formula; symmetry; functional; mean atomic volume [Å^3/atom]; experiment
Li3As; Pm-3n; WC; 14.8; Li3As (P63/mmc): volume 16.27 Å³/atom (diffraction)